Computed values

Ga3AlN4 in Pm, -1% biaxial strain in the (001) plane by HSE06@PBE => calculated Eg^dir 3.834 eV [observed: Ga3AlN4 (alloy, P63mc): band gap 3.95 eV (film, 106 nm, 300 K, spectroscopic ellipsometry)]